{"compound": "(100) La2CuSbS5 surface", "space_group": "Ima2", "system": "terminated by a half-occupied layer of S, with LaSbS beneath, from the bulk band edges", "method": "HSE06", "ionization potential (IP) [eV]": 6.1}
{"compound": "(010) perovskite CaSnO3 surface", "system": "O-terminated, with Sn beneath, from the bulk band edges", "method": "r2SCAN", "ionization potential (IP) [eV]": 6.7, "measured": "CaSnO3 (Pnma): ionisation energy = 8.207 eV (film, 17 nm, in situ UPS)"}
{"compound": "(101) olivine-type NaYGeO4 surface", "system": "terminated by a half-occupied layer of Na, with 3 O beneath, from the bulk band edges", "method": "HSE06", "ionization potential (IP) [eV]": 6.3}
{"compound": "(100) AlTiW2O8 surface", "space_group": "P-1", "system": "terminated by 4 O, with AlTiW2 beneath, from the bulk band edges", "method": "r2SCAN+U", "ionization potential (IP) [eV]": 5.5}
{"compound": "Pd2OCl2", "space_group": "I41/amd", "system": "(101) surface, ending in Cl over O, from the bulk band edges", "method": "r2SCAN", "ionization potential (IP) [eV]": 6.2}
{"compound": "(010) Na3POS3 surface", "space_group": "Cmc21", "system": "Na2S-terminated, with NaS2 beneath, from the bulk band edges", "method": "r2SCAN", "ionization potential (IP) [eV]": 5.4}
{"compound": "(110) GaO surface", "space_group": "P41212", "system": "O-terminated, with GaO beneath, from the bulk band edges", "method": "HSE06", "ionization potential (IP) [eV]": 6.5}
{"compound": "(310) κ-AlF3 surface", "system": "AlF3-terminated, with 2 F beneath, from the bulk band edges", "method": "HSE06", "ionization potential (IP) [eV]": 11.8}
{"compound": "CaMnF5", "space_group": "C2/c", "system": "(11-2) surface, ending in F over F and F, from the bulk band edges", "method": "r2SCAN+U", "ionization potential (IP) [eV]": 7.5}
{"compound": "LaMoO4F", "space_group": "C2/m", "system": "(110) surface, ending in F over O, from the bulk band edges", "method": "HSE06", "ionization potential (IP) [eV]": 9.6}
{"compound": "Sn2TeSe3", "space_group": "Pm", "system": "(20-1) surface, ending in Se over Sn and Se, from the bulk band edges", "method": "r2SCAN+rVV10", "ionization potential (IP) [eV]": 5.7}
{"compound": "(11-20) K6CdO4 surface", "space_group": "P63mc", "system": "terminated by K (out of KO), with O (out of KO) and K beneath, from the bulk band edges", "method": "r2SCAN", "ionization potential (IP) [eV]": 2.1}